Calculated properties

With B1WC, we obtain for Ag2Te in Cmcm a theoretical E_gap of 1.0 eV. In the lab, Ag2Te (P21/c) shows a band gap of 0.02 eV.

With HSE06 hybrid DFT, we obtain for Au3 In1 in #59 a theoretical E_gap of 0.0 eV.

With WC, we obtain for Mo1 W6 in #12 a theoretical E_gap of 0.0 eV.

With HSE06@PBE, we obtain for Al5 Ga1 P4 Sb2 in #8 a theoretical E_gap of 1.3 eV.

With r2SCAN meta-GGA, we obtain for C5 Hf2 Nb2 W1 in #166 a theoretical E_gap of 0.0 eV.

With HSE06 hybrid DFT, we obtain for Cd1 F6 Mg1 Rb2 in #225 a theoretical E_gap of 7.3 eV.

With r2SCAN meta-GGA, we obtain for Pb5 Se1 Sn1 Te5 in #6 a theoretical E_gap of 0.6 eV.

Calculations on HgP2 in P63/mmc (+3% biaxial strain in the (0001) plane) with v2-sregTM yield a theoretical E_gap of 0.3 eV.

With HSE06 hybrid DFT, we obtain for Zn3STe2 in Imm2 a theoretical E_gap of 2.0 eV.

Calculations on Hf3 Ni2 P4 Pd2 in #6 with DFT (PBEsol) yield a theoretical E_gap of 0.0 eV.

With PBEsol+DMFT, we obtain for wolframite NiWO4 (-1% biaxial strain in the (010) plane) a theoretical E_gap of 3.0 eV. As measured, unstrained NiWO4 (monoclinic wolframite, P2/c) has a band gap of 3.0 eV (powder, 300 K, optical absorption).

Calculations on Ge1 Hf1 O3 in #160 with GW (G₀W₀@HSE06) yield a theoretical E_gap of 5.5 eV.

With HSE06 hybrid DFT, we obtain for Au2 S3 Si1 Te1 Zn1 in #8 a theoretical E_gap of 1.1 eV.

Calculations on β-InSe (+1.12% shear strain between [11-20] and [1-100]) with HSE06+D3 yield a theoretical E_gap of 1.3 eV. Experiment gives InSe (P63/mmc) a band gap of 1.34 eV (as the energy of the lowest free exciton, at 17 K, by optical absorption, on a single crystal).

With HSE06 hybrid DFT, we obtain for Al1 Ga1 Hf6 N1 in #216 a theoretical E_gap of 0.0 eV.

With HSE06 hybrid DFT, we obtain for Cu1 Ta3 in #65 (at 8 GPa) a theoretical E_gap of 0.0 eV.